Calculated properties

| Formula | Space group | System | Method | Remark | Result | experimental value |
|---|---|---|---|---|---|---|
| CsRbNa2S2 | P4mm | neutral S vacancy (site 1 of 2), 48-atom cell | HSE06 | - | calculated widest gap near the Fermi level 2.125 eV; calculated gap between filled and empty levels 1.502 eV | - |
| monoclinic KBPO4F | Cc | - | HSE06 | - | calculated widest gap near the Fermi level 8.056 eV; calculated gap between filled and empty levels 8.056 eV | - |
| monoclinic Mg2Cd3S3Te2 | Cm | - | HSE06 | - | calculated widest gap near the Fermi level 1.027 eV; calculated gap between filled and empty levels 1.027 eV | - |
| BaSrAg2Sb2 | P-3m1 | As substituting for Sb, 1 in 8 | PBEsol0 | - | calculated widest gap near the Fermi level 1.064 eV; calculated gap between filled and empty levels 1.064 eV | - |
| In6ReO12 | R-3 | neutral H interstitial, 38-atom cell | HSE06 | doubtful | calculated widest gap near the Fermi level 1.588 eV | - |
| rhombohedral lutetium oxide (Lu2O3) | R-3c | O-site S, 1 in every 18 substituted | r²SCAN+D4 | - | calculated widest gap near the Fermi level 4.155 eV; calculated gap between filled and empty levels 4.155 eV | undoped Lu2O3 (cubic, Ia-3): band gap 5.8 eV |
| Ag2In2S3Te | C2 | As substituting for Te, 20% As | BEEF-vdW | doubtful | calculated widest gap near the Fermi level 0.257 eV | - |
| tetragonal magnesium carbide (MgC2) | P4_2/mnm | Mg-site Ta, 1 in every 16 substituted | N12-SX | - | calculated widest gap near the Fermi level 2.311 eV; calculated gap between filled and empty levels 0.991 eV; net spin moment of the cell 1 μB; largest spin moment on one atom 0.511 μB | - |
| Sc3NO3 | P21/m | H substituting for O (site 3 of 3), 1 in 12 | LDA | - | calculated widest gap near the Fermi level 1.270 eV; calculated gap between filled and empty levels 0.000 eV | - |
| tetragonal SrWO4 | - | W-site Ir, 1 in every 4 substituted | HSE06 | doubtful | calculated widest gap near the Fermi level 1.770 eV | - |
| triclinic BaAg2GeSSe3 | P1 | neutral Se on the S site, 32-atom supercell | HSE06 | - | calculated widest gap near the Fermi level 1.139 eV; calculated gap between filled and empty levels 1.139 eV | - |
| KTe3O6F | R-3 | Sr substituting for K, 1 in 4 | SOGGA | - | calculated widest gap near the Fermi level 2.877 eV; calculated gap between filled and empty levels 0.000 eV | - |
| powellite (CaMoO4) | - | Mo-site Lu, 1 in every 8 substituted | r²SCAN | - | calculated widest gap near the Fermi level 2.420 eV; calculated gap between filled and empty levels 0.529 eV | undoped CaMoO4 (tetragonal scheelite, I41/a): band gap 3.79 eV (powder, UV-vis diffuse reflectance) |
| orthorhombic magnesium cadmium tin oxide (Mg3CdSn2O8) | Imm2 | neutral vacant O site (next to 3 Mg and 1 Sn), 28-atom supercell | OFR2 | - | calculated widest gap near the Fermi level 1.383 eV; calculated gap between filled and empty levels 1.383 eV | - |
| rhombohedral sodium ruthenium hydride (Na4RuH6) | R-3c | - | HSE06 | - | calculated widest gap near the Fermi level 3.448 eV; calculated gap between filled and empty levels 3.448 eV | - |
| kesterite Cu2ZnSnSe4 | I-4 | - | HSE12 | doubtful | calculated widest gap near the Fermi level 1.127 eV | band gap 1.05 eV (kesterite, 300 K, direct) |
| CsC2N5 | C2/c | Ge substituting for C (3-fold site), 25% Ge | HSE06 | - | calculated widest gap near the Fermi level 3.652 eV; calculated gap between filled and empty levels 3.652 eV | - |
| Rb2NiF4 | I4/mmm | Cu substituting for Ni, 1 in 4 | r²SCAN+rVV10 | - | calculated widest gap near the Fermi level 1.777 eV; calculated gap between filled and empty levels 0.918 eV | - |
| rhombohedral magnesium cadmium zinc sulfide (Mg3CdZn2S6) | R3m | - | MN12-SX | - | calculated widest gap near the Fermi level 2.884 eV; calculated gap between filled and empty levels 2.884 eV | - |
| MoN2 | P-6m2 | Se substituting for N, 1 in 36 | HSE06 | - | calculated widest gap near the Fermi level 1.120 eV; calculated gap between filled and empty levels 0.000 eV | - |
| cubic niobium zinc selenide (NbZn15Se16) | I-43m | - | HSEsol | doubtful: the moment doesn't fit the electron count, so bands are partly filled on this k-mesh | calculated widest gap near the Fermi level 1.389 eV; calculated gap between filled and empty levels 0.000 eV; largest spin moment on one atom 0.966 μB | - |
| rhombohedral GeSb2Te4 | R3m | Sb-site Lu (site 1 of 2), 1 in every 8 substituted | B1WC | - | calculated widest gap near the Fermi level 0.682 eV; calculated gap between filled and empty levels 0.682 eV | - |
| trigonal Cd3Hg3S5Te | P3m1 | neutral vacant Hg site (site 3 of 3), 36-atom supercell | AK13 | - | calculated widest gap near the Fermi level 0.821 eV; calculated gap between filled and empty levels 0.000 eV | - |
| wolframite-type NiMoO4 | - | Ni-site Bi, 1 in every 4 substituted | HSE06 | not the ground state | calculated widest gap near the Fermi level 1.626 eV; calculated gap between filled and empty levels 0.422 eV; net spin moment of the cell 5 μB; largest spin moment on one atom 1.728 μB | undoped NiMoO4 (P2/c): band gap 1.7 eV (polycrystal, 295 K, optical reflectance edge) |
| CdGeN2 | I-42d | Ga substituting for Cd, 1 in 10 | HSE06 | - | calculated widest gap near the Fermi level 1.840 eV; calculated gap between filled and empty levels 0.000 eV | - |
| monoclinic rubidium thorium tin sulfide (Rb2ThSnS4) | P2/m | neutral vacant Rb site (site 1 of 2), 32-atom supercell | HSE06 | - | calculated widest gap near the Fermi level 1.889 eV; calculated gap between filled and empty levels 0.000 eV | - |
| HgZn2STe2 | P3m1 | Ga substituting for Zn (next to 4 Te), 1 in 8 | HSE06 | doubtful | calculated widest gap near the Fermi level 0.292 eV; calculated gap between filled and empty levels 0.000 eV | - |
| monoclinic Ge2Si9C | Cm | neutral native Ge interstitial, 36-atom supercell | DD-RSH-CAM | doubtful | calculated widest gap near the Fermi level 0.396 eV; calculated gap between filled and empty levels 0.396 eV | - |
| chalcopyrite CuInTe2 | - | In-site Mo, 1 in every 8 substituted | HISS | - | calculated widest gap near the Fermi level 1.323 eV; calculated gap between filled and empty levels 1.323 eV; net spin moment of the cell 1 μB; largest spin moment on one atom 0.885 μB | undoped CuInTe2 (I-42d): band gap 0.95 eV |
| hexagonal SiO2 | P6_322 | Si-site Sb, 1 in every 12 substituted | HSE06 | - | calculated widest gap near the Fermi level 3.052 eV; calculated gap between filled and empty levels 1.806 eV; net spin moment of the cell 1 μB; largest spin moment on one atom 0.389 μB | undoped SiO2 (phase not stated): band gap 9.0 eV (300 K) |
| monoclinic indium gallium nitride (In2GaN3) | Cc | - | PBEsol0 | - | calculated widest gap near the Fermi level 1.941 eV; calculated gap between filled and empty levels 1.941 eV | - |
| trigonal PNO | P3_2 | - | M06-HF | - | calculated widest gap near the Fermi level 12.92 eV; calculated gap between filled and empty levels 12.92 eV | - |